First-principles data

beta-KBH4
functional: revTPSS
unit-cell parameter a: 4.714 Å
c-axis lattice parameter: 6.619 Å
expt.: a = 4.7, c = 6.598 Å (10 K, X-ray powder diffraction)

monoclinic Pb3Bi(PO4)3 (space group Cc, No. 9)
functional: BLYP
average volume per atom: 16 Å3/atom

Cs2CuCl4 (space group Pnma)
functional: SCAN
vL: 2.53 km/s
transverse sound velocity: 1.25 km/s
Debye temperature: 129 K

cubic Er2CdS4 (space group Fd-3m, No. 227)
functional: r2SCAN+D3
remark: 4f levels left out
theoretical smallest valence-to-conduction band separation at the same k-point: 1.56 eV
expt.: optical gap 1.8 eV (spinel, approximate, optical absorption)

γ'-MoC
functional: hybrid DFT (HSE06)
second-order elastic constant C33: 531 GPa
second-order elastic constant C44: 138 GPa
second-order elastic constant C66: 207 GPa

Ba2HgS5 (space group Pnma), on the r2SCAN+rVV10 structure
functional: DD-RSH-CAM with spin-orbit coupling
theoretical smallest valence-to-conduction band separation at the same k-point: 3.32 eV

Tl3TaS4 (space group I-43m)
functional: HSEsol
unit-cell parameter a: 7.630 Å
expt.: a = 7.67 Å (diffraction)

brannerite-type MgV2O6 (space group C2/m)
functional: B3LYP
remark: it relaxed far from the starting structure
average volume per atom: 14 Å3/atom
expt.: volume 11.28 Å³/atom (diffraction)

orthorhombic KCN (space group Pmmn, No. 59)
functional: RPBE
E_f: -0.3 eV per atom
expt.: KCN (Fm-3m): formation enthalpy -113 kJ/mol (298 K)

cubic GdB6 (space group Pm-3m, No. 221)
functional: optB88-vdW
average volume per atom: 10 Å3/atom
expt.: volume 9.93 Å³/atom (diffraction)

Ni2P (space group P-62m)
functional: BLYP
unit-cell parameter a: 5.975 Å
c-axis lattice parameter: 3.471 Å
expt.: a = 5.86, c = 3.37 Å (C22 type)

UN (space group Fm-3m)
functional: optB88-vdW
average volume per atom: 15 Å3/atom
expt.: volume 14.62 Å³/atom (diffraction)